Calculated properties

ordered Ga0.2Al0.8As(100) slab in Imm2, 8.0 Å thin film by PBEsol => surface energy 0.79 J/m²
Co4AlSiO8 in I-4m2, Ga substituting for Co, 1 in 8 by PBE => density of states within about 0.4 eV of the Fermi level 0.459 states/eV per atom, spin polarisation near the Fermi level -94.17 %, net spin moment of the cell 22 μB, largest spin moment on one atom 2.590 μB
GaAlP2 in R3m, S substituting for P (next to 3 Al and 1 P), 1 in 14 by MACE-MPA-0 (machine-learned potential) => substitution energy -0.27 eV
NbSbO5 in Cc, neutral Nb vacancy defect, periodic cell with 28 atoms by LAK => net spin moment of the cell 5 μB, largest spin moment on one atom 1.339 μB
MoGe2 (molybdenum digermanide) in Pnma by PET-MAD-S 1.6 (machine-learned potential) => volume 15.6 Å³ per atom; vs experimental value: volume 15.65 Å³/atom (diffraction)
BSbO4 in I-4, neutral B vacancy defect, pure-element reservoirs, 24-atom supercell by r2SCAN (remark: doubtful: two programs disagree under PBEsol) => formation energy 10.99 eV
ordered MgBr0.5Cl1.5 in C2/m, 2D form, 2L by r²SCAN+rVV10 => electron affinity 1.96 eV
3R-molybdenum disulphide, 2D form, 1 monolayer by LDA => electron affinity 4.23 eV; vs experimental value: MoS2 (P63/mmc): electron affinity 4 eV
wurtzite boron phosphide(11-20) slab, 4.7 Å thin film by LDA => electron affinity 5.82 eV
HfTiNbN3 in Imm2, neutral Nb on the Ti site, pure-element reservoirs, 30-atom supercell by PET-OMat-S (machine-learned potential) => formation energy 1.53 eV
CoNiGeSi in Pmc21 by MACE-MPA-0 (machine-learned potential) => lowest optical phonon at the zone centre (negative if imaginary) 134.7 cm⁻¹
Ge3Si2C3 in P3m1, (11-20) surface, 8.2 Å film by PBEsol (remark: doubtful: it includes the strain energy of another functional's geometry) => surface energy 0.95 J/m²